First-principles data

When rhombohedral Pb7SSe5Te in R3m is calculated with PBEsol (remark: doubtful: the gap is so narrow that the bands may be inverted), the directionally averaged hole effective mass (harmonic mean) is 0.102 m_e.
We ran AM05 on anticotunnite Li2O and found that its theoretical VBM–CBM gap is 5.68 eV. When Li2O (Fm-3m) is measured, the band gap is 8.0 eV.
When trigonal Fe2Co9Pd in P3m1 (ε_[0001] = +2%, uniaxial) is calculated with r2SCAN, the total magnetic moment per atom is 1.77 μ_B/atom.
We ran LAK on triclinic MnSeSN3Cl2 in P-1 (remark: doubtful: it includes the strain energy of another functional's geometry) and found that its ΔEf is -0.10 eV atom⁻¹.
When monoclinic AgSe2O5 in C2/c ((001) biaxial strain, ε = -1.5%) is calculated with r2SCAN+D3(BJ), the first-shell Se bond distance (max.) is 1.833 Å and the relative change in the (001) interplanar spacing is 1.245 %.
When tetragonal SrCu2SiS4 in P-42c (at p = 6 GPa) is calculated with PBEsol, the directionally averaged hole effective mass (harmonic mean) is 1.185 m_e.
We ran LDA on alamosite (PbSiO3) (remark: doubtful: it includes the strain energy of another functional's geometry) and found that its ΔEf is -2.51 eV atom⁻¹. In the lab, it shows a formation enthalpy of -2.3749 eV/atom (alamosite).
When MnCo in Pm-3m (+1.5% uniaxial strain along [001]) is calculated with PBEsol, the total magnetic moment per atom is 2.00 μ_B/atom.